Calculated properties

rhombohedral WS2 / LDA / volume per atom: 16.9 Å³/atom [lab value: volume = 17.74 Å³/atom (diffraction)]
ω-Ti, ε_[0001] = -0.5%, uniaxial / TPSS (remark: doubtful: the average over energy may be far from the value at the Fermi level itself, and can even change the other way) / mean density of states in a window of roughly ±0.2 eV centred on E_F: 0.969 states/eV per atom
HgCu4S5 in I-4 / r²SCAN / mean density of states in a window of roughly ±0.2 eV centred on E_F: 0.718 states/eV per atom
BaRu2SiP in I4mm, -3% uniaxial strain along [001], other dimensions held / OFR2 / mean density of states in a window of roughly ±0.2 eV centred on E_F: 0.396 states/eV per atom / E_strain: 4.692 meV atom⁻¹ / applied uniaxial stress (σ > 0 for tension): -2.500 GPa
ordered AlTe0.5Se0.5 in #187 / vdW-DF2 / heat of formation: -0.71 eV/atom
TiBiO3 in R-3c / MACE-MPA-0 (machine-learned potential) / volume per atom: 12.5 Å³/atom
IrCo6 in #166 / PBEsol / theoretical bandgap energy: 0.00 eV
CaAg2Se4 in #88 / r²SCAN (remark: doubtful: two programs disagree under PBEsol) / lattice parameter c: 12.33 Å
ordered MoSnS3.5Se0.5 in #156, under an applied pressure of 1 GPa / PBEsol (remark: doubtful: the average over energy may be far from the value at the Fermi level itself, and can even change the other way) / mean density of states in a window of roughly ±0.4 eV centred on E_F: 0.379 states/eV per atom
ordered CsPt2Se0.5S2.5 in #8 / HSE06 / mass per unit volume: 6.698 g/cm^3 / mean nearest-neighbour (NN) spacing: 2.555 Å / unit-cell parameter a: 12.45 Å / b-axis length: 7.108 Å / lattice parameter c: 8.426 Å / angle β between the conventional lattice vectors a and c: 121.3 °
Ca2In in #36 / r²SCAN / volume per atom: 33.1 Å³/atom [lab value: Ca2In (Pnma): volume = 32.53 Å³/atom (diffraction)]
Pt2Al3 in #164, ε_[11-20] = +2%, uniaxial / EV93 / mean density of states in a window of roughly ±0.2 eV centred on E_F: 0.178 states/eV per atom